{"formula": "BaFe12O19", "sg": "P63/mmc", "observed": "volume = 10.75 Å³/atom (diffraction)", "xc": "r²SCAN", "volume [Å³ per atom]": 11}
{"formula": "YAg", "sg": "Pm-3m", "observed": "formation enthalpy = -53.6 kJ/mol", "xc": "PBE0", "formation energy [eV per atom]": -0.3}
{"formula": "orthorhombic calcium metagermanate perovskite", "observed": "volume = 10.32 Å³/atom (diffraction)", "xc": "r2SCAN+D3", "volume [Å³ per atom]": 10}
{"formula": "spinel ZnGa2O4", "sg": "Fd-3m", "xc": "r2SCAN+D3", "calculated least direct gap [eV]": 3.48}
{"formula": "ordered scheelite-type bismuth iron molybdate", "xc": "B3LYP", "calculated least direct gap [eV]": 3.84}
{"formula": "titanium(III) oxychloride (TiOCl)", "sg": "Pmmn", "xc": "PBEsol", "spin moment of Ti [μB]": 0.00}
{"formula": "rock-salt YN", "sg": "Fm-3m", "observed": "formation enthalpy = -71.5 kcal/mol (fcc, 298 K)", "xc": "r²SCAN", "formation energy [eV per atom]": -2.0}
{"formula": "rock-salt NaCl", "sg": "Fm-3m", "observed": "C44 = 12.78 GPa (single crystal, 270 K), C66 = 12.8 GPa (single crystal)", "xc": "revTPSS", "elastic constant C33 [GPa]": 51.5, "elastic constant C44 [GPa]": 12.3, "elastic constant C66 [GPa]": 12.3}
{"formula": "rhodium silicide (RhSi)", "sg": "P2_1/c", "observed": "volume = 13.04 Å³/atom (diffraction)", "xc": "optB88-vdW", "volume [Å³ per atom]": 14}
{"formula": "Nd10OSe14", "sg": "I4_1/acd", "xc": "PBEsol", "formation energy [eV per atom]": -2.0}
{"formula": "zinc-blende ZnTe", "observed": "bulk modulus = 51 GPa (zincblende)", "xc": "vdW-DF3-opt2", "bulk modulus [GPa]": 47}
{"formula": "Pb2V3O18Se5", "sg": "Pnma", "xc": "PBE+U", "remark": "in its own antiferromagnetic order", "net magnetic moment [μB per atom]": 0.0}
{"formula": "potassium disilicate (K2Si2O5)", "sg": "Cc", "observed": "formation enthalpy = -2.889 eV/atom (monoclinic, 298 K)", "xc": "r2SCANh", "formation energy [eV per atom]": -2.8}
{"formula": "B1 strontium sulfide", "case": "geometry from r2SCAN plus rVV10 nonlocal correlation", "observed": "refractive index = 2.11 (at 590 nm)", "xc": "r2SCAN+rVV10 with independent particles and r2SCAN+rVV10's gap, at 589 nm", "refractive index": 2.25, "birefringence": 0.000}
{"formula": "inverse spinel magnesium ferrite", "sg": "Imma", "observed": "MgFe2O4 (P4122): volume = 9.98 Å³/atom (diffraction)", "xc": "r²SCAN", "volume [Å³ per atom]": 10}
{"formula": "trippkeite (copper(II) metaarsenite)", "xc": "r2SCANh", "elastic constant C33 [GPa]": 176, "elastic constant C44 [GPa]": 19.2, "elastic constant C66 [GPa]": 26.2}